Formula, Symmetry, Method, E_form [eV atom⁻¹], observed
Ta12WO33, C2, r2SCAN, -3.03, -
A-gadolinium(III) oxide, -, r2SCAN, -3.69, "Gd2O3 (body-centred cubic, Ia-3): formation enthalpy -3.763 eV/atom (298.15 K)"
C8H4N4O2Pb, C2221, r2SCAN+rVV10, -0.15, -
Sr2SnF8, C2/m, r2SCAN, -3.57, -
CaYO(BO3), Pnma, r2SCAN, -3.38, -
NaFe(SO4)F·2H2O, P2_1/m, r2SCAN+U, -1.62, -
ordered AgAlTe0.5S1.5, C2, r2SCAN, -0.77, -
CF-type monocalcium aluminate, -, r2SCAN, -3.29, CaAl2O4 (orthorhombic): formation enthalpy -2326 kJ/mol
HgSbP, P3m1, r2SCAN+rVV10, 0.12, -
B3AsO6, C2, r2SCAN, -2.22, -
Na14Mn2O9, P-3, r2SCAN+U, -1.53, -
chromium germanium carbide MAX phase, P6_3/mmc, r2SCAN, -0.04, -
AgRh(SO4)2, C2/m, r2SCAN, -1.15, -
Ba2LaMoO6, P21/c, r2SCAN+U, -2.99, -
MgAs4, P41212, r2SCAN, -0.30, formation enthalpy -126 kJ/mol (298 K)
CsInAl2I8, R-3, r2SCAN+rVV10, -0.93, -
MgNiPtO4, Imma, r2SCAN+U, -1.55, -
beta-silver(I) selenide, -, r2SCAN, -0.13, "formation enthalpy -43 kJ/mol (298 K, thermochemical tables)"
Li2ZrTeO6, R3, r2SCAN, -2.30, -
MgZn2F6, P42/mnm, r2SCAN, -3.00, -
Sr5Pt2Ag, I4/mcm, r2SCAN, -0.60, -
β-YF3-type ytterbium trifluoride, -, r2SCAN, -4.12, formation enthalpy -1573 kJ/mol (298 K)
Cs2MnV2O6Br2, Cmm2, r2SCAN+U, -2.23, -
LiLa2FeO6, R-3, r2SCAN+U, -2.76, -
Sr3ZnO4, Cmmm, r2SCAN, -2.46, -
hafnium molybdate, P-3m1, r2SCAN+rVV10, -2.55, -
Na2La2Ti3O10, I4/mmm, r2SCAN, -3.29, -
Y8CN3, R-3m, r2SCAN+rVV10, -1.07, -
ordered Sr0.5Ca0.5P, P-62m, r2SCAN+rVV10, -1.28, -
ScP3O9, Cc, r2SCAN, -2.68, -
RbBSe3, P2_1/c, r2SCAN+rVV10, -0.67, -
Rb2TiSi3O9, P63/m, r2SCAN, -2.97, -